Simulation summary

calcite-type FeCO3 was studied in r²SCAN0, where its volume equals 9.6 Å³/atom. In experiments on FeCO3 (R-3c), the volume is 9.76 Å³/atom (diffraction).

Ba3MgTa2O9 in P-3m1 was studied in PBEsol, where its volume equals 13.5 Å³/atom. In experiments on it, the volume is 13.65 Å³/atom (diffraction).